GGA-PBEsol run on Ti2SO [Imm2], (010) surface, 6.1 Å film finished: work function = 3.56 eV
GGA-PBEsol run on CdZnSe2 [P-4m2], Cu substituting for Cd, 25% Cu finished: computed widest gap near the Fermi level = 0.693 eV, computed gap between filled and empty levels = 0.000 eV; vs experiment: undoped CdZnSe2 (alloy, F-43m): band gap = 2.1 eV (experimental value quoted from Adachi's 2009 compilation)
GGA-PBEsol run on Mn3FeTe4 [P-3m1], (10-10) facet, slab thickness = 10.6 Å finished: net magnetic moment = 1.57 μB/atom
GGA-PBEsol run on MgCdZn3Se5 [R3m], (11-20) surface, 4.1 Å film finished: computed band gap = 2.47 eV
SevenNet-l3i5 (machine-learned potential) run on Sn4GeSeTe4 [R3m], (11-20) facet, slab thickness = 4.3 Å finished: surface energy = 0.15 J/m2
GGA-PBE run on HfTiO4 [I-4m2] finished: computed band gap = 2.31 eV; vs experiment: HfTiO4 (orthorhombic, Pbcn): optical gap = 3.42 eV (film, annealed, indirect allowed transition, XPS Hf:Ti 0.38:0.62, optical absorption)
HSE06@PBE run on Sn2GeSe6 [P-31m], sheet, 1 layer finished: electron affinity = 5.21 eV
MACE-MPA-0 (machine-learned potential) run on GeSi3O8 [Cmmm], neutral O vacancy (VO) (site 2 of 3), 24-atom cell, μi = μi(pure element) finished: formation energy = 5.81 eV
HSE06@PBE run on alpha-germanium selenide [Pnma], 2D form, 4 monolayers finished: ionization energy = 4.79 eV; vs experiment: GeSe (orthorhombic (GeS-type, Pnma)): ionisation energy = 5.47 eV (photoemission)
PBE0@PBE run on In2GaPAs2 [Cm], (010) facet, slab thickness = 8.3 Å finished: computed smallest direct gap = 2.457 eV
GGA-PBE run on TiW2 [P-3m1], (11-20) facet, slab thickness = 8.9 Å finished: density of states within about 0.2 eV of the Fermi level = 1.055 states/eV per atom
GGA-PBEsol run on θ-Al2O3 [C2/m], (001) surface, 10.9 Å film finished: electron affinity = 3.85 eV; vs experiment: Al2O3 (phase not stated): electron affinity = 1.92 eV
GGA-PBEsol run on Si4Ge3C [R3m], Ga-for-Si substitution (GaSi) (site 2 of 2), +3% (111) epitaxial strain, dopant fraction 1/16 finished: lattice constant a = 7.624 Å, lattice constant c = 9.028 Å, mean distance from the doped site to its nearest neighbour = 2.148 Å, change in volume per atom = 0.506 %
SevenNet-l3i5 (machine-learned potential) run on Rh2Sn [Pnma], (010) surface, 6.3 Å film finished: surface energy = 1.35 J/m2
GGA-PBEsol run on BaSrSb6 [P4/mmm] finished: density = 6.882 g/cm³, mean distance to the nearest neighbour = 3.412 Å, lattice constant a = 4.826 Å, lattice constant c = 9.900 Å, mean distance from Sb to its 12 nearest neighbours = 3.442 Å
GGA-PBEsol run on TiS3 (titanium trisulfide), 2D form finished: electron affinity = 5.16 eV
LDA run on TaNbC2 [P-6m2], (11-20) facet, slab thickness = 9.2 Å finished: mean distance to the nearest neighbour = 2.069 Å, distance between the film's outermost nuclei = 7.843 Å, shortest distance between two atoms = 2.005 Å
r²SCAN run on K2RuMoO6 [P4/mmm], neutral H interstitial (H_{i}), 30 atoms per supercell finished: density of states within about 0.4 eV of the Fermi level = 0.291 states/eV per atom
r2SCAN+rVV10 run on MnTiSe3 [P1] finished: density of states within about 0.4 eV of the Fermi level = 0.501 states/eV per atom, largest spin moment on one atom = 3.936 μB
r²SCAN run on GeBiSbSe4, 2D form (remark: doubtful) finished: electron affinity = 4.71 eV
r²SCAN run on KPt2S3 [R-3m], P substituting for S, 1 in 12 finished: lattice constant a = 7.135 Å, lattice constant c = 19.14 Å, mean distance from the doped site to its 3 nearest neighbours = 2.287 Å, change in volume per atom = 0.561 %
GGA-PBEsol run on tetragonal yttrium dicarbide, (100) facet, slab thickness = 5.4 Å finished: density of states within about 0.2 eV of the Fermi level = 0.351 states/eV per atom
GGA-PBEsol run on ZrTi2N3 [P-3m1], neutral Ti vacancy (VTi), 24 atoms per supercell finished: mean outward shift of the defect site's first shell of neighbours = 0.085 Å, largest shift of a host atom = 0.096 Å
GGA-PBEsol run on Ti2CoNiSi2 [Pmn2_1], (100) facet, slab thickness = 7.3 Å finished: work function = 4.52 eV
r²SCAN run on Pt3SeS5, 2D form (remark: doubtful: it includes the strain energy of another functional's geometry) finished: energy of mixing from PtSe2 and PtS2 as such sheets = 3.837 meV/atom
MACE-MPA-0 (machine-learned potential) run on Cd4S3Se [Amm2] finished: highest zone-centre vibration of the computed cell = 266.8 cm⁻¹
WC run on TaReSi4 [C2/m], (100) facet, slab thickness = 4.0 Å (remark: doubtful: it includes the strain energy of another functional's geometry) finished: surface energy = 2.40 J/m2
PET-MAD-S 1.6 (machine-learned potential) run on GaAl [Cmmm], (100) surface, 10.1 Å film finished: surface energy = 0.72 J/m2
GGA-PBEsol run on MgCdZnO3 [P1], Br-for-O substitution (BrO) (next to 1 Cd and 3 Mg), substituted fraction x = 1/12 finished: lattice constant a = 3.425 Å, lattice constant b = 5.497 Å, lattice constant c = 9.209 Å, mean distance from the doped site to its 4 nearest neighbours = 2.594 Å, change in volume per atom = 7.196 %
PBE+D3(BJ) run on MoSnS4 [P-6m2], Ta-for-Sn substitution (TaSn), substituted fraction x = 1/4 finished: computed gap between filled and empty levels = 0.000 eV
EAM (force field) run on L12 Au3Ag [Pm-3m], (111) surface, 9.4 Å film finished: surface energy = 0.94 J/m2
r²SCAN run on K3TaO8 [I-42m], neutral K vacancy (VK) (4-fold site), 24-atom cell, μi = μi(pure element) finished: formation energy = 4.59 eV